Computed values

When Sn4SSeTe2 in Pm (+0.8% biaxial strain in the (001) plane) is calculated with DFT-r2SCAN, the energy relative to the unstrained cell is 0.519 meV/atom and the mean in-plane stress, positive in tension is 0.339 GPa.
We ran DFT-PBE on PbHfO2S in P4/mmm and found that its volume is 18 Å³ per atom.
We ran rSCAN on Hf2Zr3CN4 in #166 (remark: doubtful: it includes the strain energy of another functional's geometry) and found that its energy of formation is -1.9 eV per atom.
When Fe2PtNi in #10 is calculated with DFT-PBE, the volume is 13 Å³ per atom.
When ordered Cd0.5Zn0.5Te in #156 is calculated with Stillinger-Weber (force field), the shear modulus (Hill average) is 20.52 GPa, the Young's modulus (Hill average) is 53.95 GPa, the elastic constant C11 is 83.19 GPa, the elastic constant C12 is 37.05 GPa, the elastic constant C13 is 30.82 GPa and the elastic constant C33 is 74.41 GPa.
We ran SevenNet-0 (machine-learned potential) on rock-salt germanium carbide and found that its energy of formation is 1.2 eV per atom.
We ran DFT-PBE on Li2IrFeO4 in R-3m (at 1.5 GPa) (remark: doubtful: the run may have ended in a false, metastable or unconverged electronic or spin state) and found that its lattice constant a is 3.005 Å, its lattice constant c is 28.50 Å, its density is 7.284 g/cm³, its mean distance to the nearest neighbour is 2.069 Å, its shortest distance from Fe to its first shell of neighbours is 2.020 Å and its longest distance from Fe to its first shell of neighbours is 2.020 Å.
When IrPt3Si4 in Pm (+1.2% biaxial strain in the (010) plane) is calculated with DFT-PBE, the volume is 15 Å³ per atom.
When a sheet of Ge2NCl (+1% biaxial strain in its plane) is calculated with DFT-PBE, the ionization potential is 4.7 eV.
When a sheet of ordered MoSe1.75S0.25 (-1% biaxial strain in its plane) is calculated with DFT-PBEsol, the mean electron mass is 0.94 electron masses.
When Cd5HgS6 in P3m1 is calculated with DFT (LDA), the volume is 24 Å³ per atom.
We ran DFT-r2SCAN on NaCaCoF6 in #15 and found that its net moment is 0.4 μB per atom.
When La2Mg3Cd5 in Amm2 is calculated with DFT-PBEsol, the energy of formation is -0.2 eV per atom.
We ran DFT-PBEsol on GeSi2 in #156 (-1% uniaxial strain along [0001]) and found that its mean transverse strain is 0.175 %.
We ran DFT-r2SCAN on Sc3InAlN5 in #8 (on the lattice of Sc3GaAlN5) and found that its lowest optical phonon at the zone centre (negative if imaginary) is 150.5 cm⁻¹, its mean electronic relative permittivity is 7.857 and its long-wavelength refractive index (mean over directions) is 2.803.
When Pb2SnTiO6 in #87 is calculated with r²SCAN0, the calculated smallest direct gap is 4.734 eV.
We ran PET-OMat-S (machine-learned potential) on AgDyS2 in #166 and found that its volume is 22 Å³ per atom.
We ran GFN1-xTB (tight binding) on AlGaP2 in P-4m2 (-1.5% uniaxial strain along [110]) and found that its volume is 22 Å³ per atom.
When YScB2O6 in R-3 (+1% biaxial strain in the (0001) plane) is calculated with DFT-r2SCAN, the mean electron mass is 1.65 electron masses.
When ordered Mg0.25Zn0.75O in #38 is calculated with HSE06@PBE, the calculated band gap is 3.0 eV. Measurements on Mg0.25Zn0.75O (alloy, P63mc) find a band gap of 3.83 eV (film, optical absorption).
We ran DFT-PBEsol on InGa3PAs3 in #6 (-1.5% uniaxial strain along [010]) and found that its volume is 23 Å³ per atom.
We ran PET-OMat-S+D3(BJ) (machine-learned potential) on wurtzite cadmium(II) telluride (+1% uniaxial strain along [1-100]) and found that its lowest optical phonon at the zone centre (negative if imaginary) is 24.80 cm⁻¹.
We ran rev-vdW-DF2 on ordered Ge0.5Sn0.5O in #129 and found that its elastic constant C11 is 95.83 GPa, its elastic constant C12 is 97.72 GPa, its elastic constant C13 is 15.29 GPa, its elastic constant C33 is 33.60 GPa and its elastic constant C44 is 17.44 GPa.
We ran DFT-PBE on LiVSe2 in #166 and found that its density of states at the Fermi level is 1.457 states/eV per atom, its mean Fermi velocity is 0.882 10⁵ m/s, its spin polarisation near the Fermi level is 100 % and its largest spin moment on one atom is 1.844 μB.
We ran DFT-PBE on LaYCu2Sb4 in #99 and found that its density of states within about 0.2 eV of the Fermi level is 0.297 states/eV per atom.
We ran LDA (VWN) on CrBr2 in P42/mnm and found that its largest spin moment on one atom is 3.533 μB.
When ε-Ag3Sn in Pmmn is calculated with MS2, the density of states within about 0.2 eV of the Fermi level is 0.286 states/eV per atom.
When HfMoC2 in P4/mmm is calculated with DFT-PBEsol, the density of states within about 0.2 eV of the Fermi level is 0.395 states/eV per atom, the mean Fermi velocity is 6.726 10⁵ m/s, the shear modulus (Hill average) is 197.5 GPa, the Young's modulus (Hill average) is 486.6 GPa, the elastic constant C11 is 538.7 GPa and the elastic constant C12 is 246.5 GPa.
We ran DFT-PBEsol on V2GeO in Cmmm and found that its density of states within about 0.2 eV of the Fermi level is 0.734 states/eV per atom.
When Ti3Nb2N5 in R-3m is calculated with DFT-PBEsol, the density of states within about 0.2 eV of the Fermi level is 0.401 states/eV per atom.
We ran DFT-PBE on CdSnO3 in Cm (+2% biaxial strain in the (100) plane, other dimensions held) and found that its calculated smallest direct gap is 0.188 eV. Experiment gives unstrained CdSnO3 (Pnma) a band gap of 3.0 eV (powder).
When a sheet of stannic selenide (+3% biaxial strain in its plane) is calculated with DFT-PBEsol, the mean distance to the nearest neighbour is 2.738 Å, the height between the outermost atoms is 3.096 Å, the shortest distance from Sn to its first shell of neighbours is 2.738 Å and the longest distance from Sn to its first shell of neighbours is 2.738 Å.